Cs2ZnSn3Se8 (space group P2_12_12_1)
functional: r2SCAN+D3
calculated band gap: 1.57 eV
observed: band gap 2.12 eV (orthorhombic)

Na2SrGeS4 (space group R3c), using the r²SCAN-relaxed structure
functional: B3LYP
calculated band gap: 4.12 eV
observed: band gap 3.8 eV (powder, optical absorption edge)

hexagonal Mn5Si3 (space group P63/mcm)
functional: rVV10
lattice constant a: 6.781 Å
lattice constant c: 4.656 Å
observed: a = 6.912, c = 4.81 Å (hexagonal)

B1 potassium iodide
functional: B3LYP
lattice constant a: 7.258 Å
observed: a = 7.052 Å (NaCl structure, x-ray diffraction)

pseudo-hollandite TlCr5Se8
functional: r2SCAN
net magnetic moment: 1.07 μB/atom

V2GeC MAX phase
functional: r2SCAN-L
remark: without LO-TO splitting
highest zone-center phonon frequency: 655 cm-1

CsTa3O6(SeO3)2 (space group P-3m1)
functional: HSEsol
calculated band gap: 4.18 eV

cubic cesium lead trichloride
functional: PBE
elastic constant C33: 48.8 GPa
elastic constant C44: 5.2 GPa
elastic constant C66: 5.2 GPa
observed: C44 5.04 GPa (by ultrasound)